La3Sb2Se (P-3m1) by PET-OMat-S (machine-learned potential) -> incompressibility 56 GPa
copper zinc hafnium sulfide (Cu2ZnHfS4) (I-42m), ε_biax = +1.6% in the (001) plane, all other strains zero by r2SCAN -> static dielectric constant 10.2
Nb5VMo2 (C2), -1.5% uniaxial strain along [100] by rVV10 -> density of states N(E) averaged over approximately E_F ± 0.2 eV 1.015 states/eV per atom
intermetallic IrRhZnAl (F-43m), ε_biax = -2.4% in the (110) plane by LDA (VWN) -> density of states N(E) averaged over approximately E_F ± 0.2 eV 0.247 states/eV per atom, avg. Fermi velocity v_F 9.125 10⁵ m/s
strontium tin selenide (Sr3SnSe4) (Pm-3m) by PET-OMAD-S (machine-learned potential) -> Debye characteristic temperature from elastic data 246.4 K
AuZnGaSe3 (Cm) by PET-MAD-S 1.6 (machine-learned potential) -> isotropic shear modulus μ (Hill approximation) 19.99 GPa, Young's modulus (Voigt–Reuss–Hill average) 53.27 GPa, VRH Poisson's ratio 0.332, longitudinal sound speed in the polycrystalline material 3.484 km s⁻¹, v_t (polycrystal) 1.747 km s⁻¹, Debye characteristic temperature from elastic data 202.1 K
NaFeO3 (R-3) by HSE06 -> calculated band-gap energy 2.73 eV
LaNdIn2O2 (Imma) by HSE06 -> density of states N(E) averaged over approximately E_F ± 0.4 eV 0.340 states/eV per atom, DOS spin polarization near E_F -2.28 %, highest spin magnetic moment among all atomic sites 2.877 μB
Ta4InGeN2 (P-6m2), at the lattice parameters of V4InGeN2 by HSE06 -> density of states N(E) averaged over approximately E_F ± 0.2 eV 0.311 states/eV per atom
intermetallic Ta2CoAl3 (R-3m), +1% strain applied along the [11-20] axis by r2SCAN (remark: without LO-TO splitting) -> maximum zone-center phonon frequency (no LO-TO splitting) 549 1/cm
EuSnSeTe (R-3m) by PBEsol -> heat of formation -1.09 eV per atom
Ca2Cu2SbAs (Imma) by r2SCAN+SOC -> heat of formation -0.78 eV per atom
Cu3AsSe4 (I-42m) by MACE-MPA-0 (machine-learned potential) -> heat of formation -0.15 eV per atom [measured: formation enthalpy = -146.3 kJ/mol (powder, 298 K, EMF)]
K2Cd2SSe2 (C2/m) by PET-OMAD-S (machine-learned potential) -> incompressibility 21 GPa
intermetallic CrCu2Pd (P4/mmm) by PBEsol -> density of states N(E) averaged over approximately E_F ± 0.2 eV 0.651 states/eV per atom, avg. Fermi velocity v_F 3.185 10⁵ m/s, DOS spin polarization near E_F 68.96 %, isotropic shear modulus μ (Hill approximation) 61.94 GPa, Young's modulus (Voigt–Reuss–Hill average) 164.9 GPa, C11 214.1 GPa
cesium potassium rhodium hydride (Cs2KRhH6) (Fm-3m) by HSE06 -> VRH Poisson's ratio 0.267, longitudinal sound speed in the polycrystalline material 3.142 km s⁻¹, v_t (polycrystal) 1.772 km s⁻¹, Debye characteristic temperature from elastic data 226.2 K